Calculated properties

formula & space group & case & method & volume [Å³/atom] & lab value \\
\hline
In5BN4P2 & P3m1 & biaxial ε∥ = +1%, (0001) plane & GGA-PBEsol & 16.6 & - \\
ordered In0.5Ga1.5O3 & R-3 & R-3-type order, 12% pairs of dissimilar atoms & r²SCAN & 10.4 & - \\
wurtzite H4NF & - & biaxial ε∥ = -1%, (0001) plane & r²SCAN & 10.1 & unstrained H4NF (P63mc): volume = 10.17 Å³/atom (diffraction) \\
ordered Hg2Sn0.5Ge0.5Se4 & C2 & +2.4% [010] uniaxial strain & r²SCAN & 28.4 & - \\
Ti3C2 & R3m & biaxial ε∥ = +2%, (0001) plane & GFN1-xTB (tight binding) & 11.9 & - \\
SnBr4 & P21/c & under 2 GPa & r2SCAN+D3(BJ) & 31.1 & SnBr4 (P21/c) at ambient pressure: volume = 38.96 Å³/atom (diffraction) \\
zinc blende GaN & F-43m & +0.8% [001] uniaxial strain & Tersoff (force field) & 11.4 & unstrained GaN (P63mc): volume = 11.52 Å³/atom (diffraction) \\
AlTaO4 & Pnc2 & - & SevenNet-0 (machine-learned potential) & 10.4 & AlTaO4 (C2/m): volume = 11.73 Å³/atom (diffraction) \\
ordered YSc0.5In0.25Ga0.25N2 & Pm & - & GGA-PBE & 13.1 & - \\
Zn2PCl & P3m1 & - & LDA & 21.0 & - \\
Al3P2As & P3m1 & +0.75% [1-100] uniaxial strain & GFN1-xTB (tight binding) & 21.5 & - \\
ordered CuIn0.5Ga0.5S2 & I-4 & - & GGA-PBE & 20.5 & - \\
AlInO3 & R-3c & - & GGA-PBEsol & 10.0 & - \\
K2Zn6O7 & P42/mnm & - & r²SCAN & 13.0 & K2Zn6O7 (P42nm): volume = 13.20 Å³/atom (diffraction) \\
ordered GaSe0.5S0.5 & P3m1 & - & PBE+D3(BJ) & 23.2 & - \\
CaCdBr4 & P2/m & +3% [001] uniaxial strain & PBE+D3(BJ) & 30.8 & - \\